DFT results

Q: What does r2SCAN give for Pd2ScSi2 (I4/mmm)?
A: The magnetization M is 0.0 Bohr magnetons per atom.

Task: estimate the DD-r²SCANH with spin-orbit coupling result for MgGaSe2Br (P-3m1).
Answer: E_g^dir − E_g (DD-r2SCANH) 0.00 eV

Q: What does PBE give for FePO4 (Cc)?
A: The mean atomic volume is 18 Å³/atom.
In experiments on FePO4 (P3121), the volume is 13.73 Å³/atom (diffraction).

Q: What does r2SCAN give for Ni2Mg4CuO8 (P-1)?
A: The mean atomic volume is 10 Å³/atom.